Calculated properties

| compound | space group | system | method | formation energy [eV/atom] | experiment |
|---|---|---|---|---|---|
| PNO₅ | Cc | - | r2SCAN+rVV10 | -1.14 | - |
| AuCrF₇ | P2₁ | - | r2SCAN+U+rVV10 | -1.91 | - |
| FeSbO₃ | R-3 | - | r2SCAN+U+rVV10 | -1.55 | - |
| Zr6Si | Cmme | - | r2SCAN | -0.28 | - |
| Cu₃FeGaRh₃O₉ | P3m1 | - | r2SCAN+U | -1.17 | - |
| Mg₂ZrCr | P4/nmm | - | r2SCAN | 0.06 | - |
| germanium disulfide (GeS₂) | F222 | - | HSE06 | -0.38 | GeS2 (P21/c): formation enthalpy -125 kJ/mol, or -0.431 eV per atom (at 298 K, by fluorine bomb calorimetry) |
| NiAlO2 | C2/m | - | r2SCAN | -2.24 | - |
| WSi2O7 | P21 | - | r2SCAN+rVV10 | -2.73 | - |
| HoGaBr₆ | P2₁/c | no spin | r2SCAN+rVV10 | -1.50 | - |
| FeGa₂Al | P6₃/mmc | - | r2SCAN | 0.01 | - |
| Ge₃SiTe₅ | P2₁/c | - | r2SCAN | -0.07 | - |
| RuSi₃ | P-1 | - | r2SCAN | -0.31 | - |
| Li₁₁Cr₃Ti₄O₁₈ | C2/m | - | r2SCAN+U | -2.72 | - |
| bismuth oxide (Bi₂O₃) | Cmcm | - | r2SCAN | -1.09 | Bi2O3 (P21/c): formation enthalpy -584 kJ/mol |
| CaMnTiN₃ | Pmmn | - | r2SCAN | -1.29 | - |
| RbCeHgO₃ | Imm2 | - | r2SCAN | -2.29 | - |
| ZrTa₂O₇ | P2₁/c | - | r2SCAN | -3.27 | - |
| Bi₂TeSe₆ | C2 | - | r2SCAN+rVV10 | -0.24 | - |
| YAgTa₂Te₆ | P-1 | - | r2SCAN+rVV10 | -0.63 | - |
| La₂AlSe₅ | P1 | - | r2SCAN+rVV10 | -1.81 | - |
| Sc₂HfNbSi₂ | P-4m2 | - | r2SCAN | -0.67 | - |
| V11Mn8Al5 | C2/m | - | r2SCAN | -0.27 | - |
| InGe₃N₅ | Pna2₁ | - | r2SCAN | -0.12 | - |
| InGeSe | R-3m | - | r2SCAN+rVV10 | -0.43 | - |
| CuCd₂AlSe₄ | I-42m | - | r2SCAN | -0.74 | - |
| La₃AgO₅ | P2₁/m | - | r2SCAN | -3.08 | - |
| In₂Ge₂S₃ | Cm | - | r2SCAN+rVV10 | -0.21 | - |
| Ti₅Mn₄ | R-3 | - | r2SCAN | -0.10 | - |
| Mg₄Co₈Si₁₆O₃₉(CN)F₉ | P1 | - | r2SCAN+U+rVV10 | -2.72 | - |
| beta-calcium tetraborate | - | - | r2SCAN0 | -2.86 | CaB4O7 (P21/c): formation enthalpy -3360.3 kJ/mol (single crystal, 298 K) |
| SnMoO₄ | C2 | - | r2SCAN | -1.86 | - |